Calculated properties

Pd-Ag-Ga compound Pd3AgGa2 in P4/mmm, No. 123 by r²SCAN -> C_abs/V of a small sphere in water (400–700 nm) 27 μm²/μm³, C_abs/V of a small sphere in water (700–1350 nm) 5.5 μm²/μm³
SrCu2Al in R3m by r²SCAN -> real part of the dielectric function at 633 nm -6.3, Im(ε) at 633 nm 7.6
YRu2Ge2 in I4/mmm by r²SCAN -> worst-axis resistivity scaling figure of merit ρ0 × λ 19.3 ×10⁻¹⁶ Ω m²
Sc-Hf-Fe-Co compound ScHfFeCo in P4mm, No. 99 by r²SCAN -> position of the reflectivity dip 440 nm, minimum reflectance of the dip 46 %
F6PTl in R-3m, No. 166 by r²SCAN -> theoretical lowest direct energy gap with spin–orbit effects 6.34 eV
EuReH9 in Cmcm, 151Eu Mössbauer spectrum by r²SCAN -> isomer shift (IS) at the Eu site relative to EuF3 -14.3 mm/s, europium nuclear quadrupole coupling e²Qq -6.68 mm/s, europium electric field gradient (Vzz) -5.32 ×10²¹ V/m², europium electric field gradient (EFG) asymmetry parameter 0.66
Na2Zn(SeO4)2·2H2O in P-1, No. 2 by r²SCAN -> compression modulus 49 GPa
C15H12N4S in P-1, No. 2 by HSE -> theoretical direct band gap 3.33 eV, theoretical Eg^SOC 3.30 eV
C8H10Cl2N6Zn in C2/c, No. 15 by r2SCAN+rVV10 -> theoretical band gap Eg 3.09 eV
rubidium lanthanum tungsten oxide (RbLaW2O8) in C2/m, No. 12 by r²SCAN -> average electron effective mass 6.90 m_0
La-Zn compound LaZn3 in Cmcm, No. 63 by r²SCAN (remark: metallic, and in good metals electrons carry most of the heat) -> ratio of bulk to shear moduli (K/G) 2.50, speed of longitudinal sound waves 3.74 km s⁻¹, transverse wave speed cT 1.91 km s⁻¹, mean sound velocity vm 2.14 km s⁻¹, TD 234 K, κ_min 0.57 W m-1 K-1
BiSiTe3 in P-31m, No. 162 by GW (G0W0 from r2SCAN) -> theoretical direct band gap 1.44 eV, Z_VBM 0.77, renormalisation factor Z at the conduction-band minimum 0.78, theoretical Eg^SOC 0.62 eV, theoretical lowest direct energy gap with spin–orbit effects 0.62 eV; vs lab value: BiSiTe3 (R-3): band gap 0.25 eV (infrared absorption edge)